Calculated properties

DD-r2SCANH predicts that C48H20Cl4 (P-1, no. 2) has a calculated band-gap energy of 3.39 eV. SevenNet-l3i5 (machine-learned potential) predicts that Pb3Cu2O5 (Immm) has a minimum optical phonon frequency ω_min at the Γ point (imaginary modes negative) of -138.9 1/cm. r2SCAN meta-GGA gives CaYCo2Al (Imm2, no. 44) a Debye characteristic temperature from elastic data of 338.2 K. r2SCAN meta-GGA predicts that Ba2HfNbO6 (Fm-3m, no. 225) (under biaxial strain of +2% in the (111) plane) (remark: doubtful) has a strain energy of 10.38 meV atom⁻¹. DFT (PBEsol) predicts that Fe2Rh5Pt (I4/mmm, no. 139) ((001) in-plane biaxial strain of +3%, no out-of-plane cell relaxation) has a D(E) averaged from about 0.2 eV below to about 0.2 eV above E_F of 1.008 states/eV per atom, an electron spin polarization in an energy window around E_F of 18.77 %, a max. atomic spin moment m_s of 3.070 μ_B, a strain energy of 38.30 meV atom⁻¹ and a mean in-plane normal stress in the tension-positive convention of 14.22 GPa. HSE12s predicts that CaTiN2 (I41/amd) has an average volume per atom of 11.5 Å³ per atom. When CaTiN2 (Pmmn) is measured, the volume is 13.41 Å³/atom (293 K, diffraction). r2SCAN meta-GGA predicts that Sn3SeTe2 (P-3m1) has a bulk modulus B of 47 GPa. MACE-MPA-0+D3(BJ) (machine-learned potential) predicts that WMo3Se8 (P-6m2, no. 187) (under biaxial strain of -3% in the (0001) plane) has a strain energy of 26.55 meV atom⁻¹ and a mean in-plane normal stress in the tension-positive convention of -7.335 GPa. r2SCAN meta-GGA gives Cd2Si2PAs3 (P1, no. 1) (P1 ordering, 58% unlike pairs) a ρ of 4.715 g/cm³, an average nearest-neighbor distance ⟨d_NN⟩ of 2.373 Å, a lattice constant a of 7.039 Å, a lattice parameter b of 7.049 Å and a lattice parameter c of 8.101 Å. DFT-LDA predicts that Sr2Mo3O8 (C2/m) (on the lattice of Sr2Ti3O8) (remark: doubtful: a control may not isolate what it is meant to, or may not be quite as described) has a D(E) averaged from about 0.4 eV below to about 0.4 eV above E_F of 0.586 states/eV per atom. HSE06 hybrid DFT gives Tl3Ga5C6 (Pm, no. 6) a D(E) averaged from about 0.4 eV below to about 0.4 eV above E_F of 0.107 states/eV per atom. DFT (PBEsol) gives Ca6Sc2O (Fm-3m, no. 225) (remark: without LO-TO splitting) a highest-frequency Γ mode without LO–TO splitting of 239 1/cm. DFT (PBEsol) gives YAgSn (P63mc, no. 186) (under biaxial strain of +2.4% in the (0001) plane) an average volume per atom of 23.7 Å³ per atom. SevenNet-l3i5 (machine-learned potential) gives Zr4Pd5In (P4/mmm, no. 123) a bulk modulus B of 117 GPa. r2SCAN meta-GGA gives Au3Al5 (Pmmm, no. 47) an average volume per atom of 16.2 Å³ per atom. HSE06 hybrid DFT predicts that MgAgAlSe3 (Cm) (-3% uniaxial strain along [010]) has a distance from magnesium to the furthest atom in its first coordination sphere of 2.622 Å and an average transverse strain of 0.888 %. HSE06 hybrid DFT predicts that AlGaTa2O8 (Cm, no. 8) has an Al-site bond length averaged over the 6 nearest neighbours of 1.931 Å. DFT (PBEsol) gives In4AlAs5 (Cm, no. 8) a formation energy per atom of -0.24 eV/atom. GFN1-xTB (tight binding) predicts that 2H-tungsten disulphide (P63/mmc, no. 194) (shear strain of +1.2% between the [11-20] and [1-100] directions) has a calculated lowest direct bandgap of 2.148 eV. Experimentally, unstrained WS2 (P63/mmc) has a smallest direct gap of 1.98 eV (300 K, A exciton transition energy, exciton binding not added). DFT (PBEsol) predicts that Fr2PtH4 (I4/mmm, no. 139) has a static ε_r of 6.6. CHGNet 0.3.0 (machine-learned potential) predicts that FeNi2Au (R-3m, no. 166) (under biaxial strain of +0.75% in the (0001) plane) has an average volume per atom of 13.4 Å³ per atom. r2SCANh predicts that Ag15P4S16Cl3 (I-43d) (-1.5% biaxial strain in the (110) plane) has a calculated lowest direct bandgap of 2.510 eV. PBEsol+DMFT gives TiFeAs (P-62m, no. 189) a largest screened d-shell local moment in the paramagnetic phase of 0.517 μ_B, a largest instantaneous d-electron local moment of 1.796 μ_B and a quasiparticle mass enhancement of 1.526. DFT (PBEsol) predicts that HfVCo2B6 (C2/m) has a D(E) averaged from about 0.4 eV below to about 0.4 eV above E_F of 0.318 states/eV per atom. DFT (PBEsol) gives Mg2SnSiN4 (I-42m, no. 121) a minimum optical phonon frequency ω_min at the Γ point (imaginary modes negative) of 201.1 1/cm, a direction-averaged optical dielectric constant of 5.382 and an isotropically averaged refractive index n(λ → ∞) of 2.320. r2SCAN meta-GGA predicts that RuAgF6 (R-3, no. 148) (ε_[0001] = +1.2%, uniaxial) has an average volume per atom of 14.4 Å³ per atom. DFT (PBEsol) gives MgZr2Mo (P4/mmm, no. 123) (under uniaxial strain of +2.25% in the [001] direction, other dimensions fixed) a D(E) averaged from about 0.2 eV below to about 0.2 eV above E_F of 0.989 states/eV per atom, a mean Fermi velocity ⟨v_F⟩ of 3.071 10⁵ m/s, a strain energy of 2.524 meV atom⁻¹ and a σ_uniaxial (tensile > 0) of 1.735 GPa. OFR2 predicts that Ti3Pd2PtGe2Si (Amm2, no. 38) (under uniaxial strain of +3% in the [001] direction, other dimensions fixed) has a D(E) averaged from about 0.2 eV below to about 0.2 eV above E_F of 0.523 states/eV per atom. AM05 predicts that ScBiO3 (P-3m1, no. 164) has a calculated band-gap energy of 1.72 eV. DFT (PBEsol) predicts that Y3CoAg2 (P4/mmm, no. 123) has a net magnetic moment μ of 0.10 μB per atom. GW (G0W0 from r2SCAN) predicts that Mg3PbZn2S6 (P1, no. 1) has a calculated band-gap energy of 2.97 eV. r2SCAN meta-GGA gives SrCuTeO6 (P-31c, no. 163) (under biaxial strain of +0.8% in the (0001) plane) a calculated band-gap energy of 0.00 eV.